First-principles data

Compound & Theory & Volume per atom [Å3/atom] & measured \\
\hline
tetragonal Ruddlesden–Popper La$_{4}$Ni$_{3}$O$_{10}$ & DFT (r2SCAN) & 12 & La4Ni3O10 (Cmce): volume 12.16 Å³/atom (diffraction) \\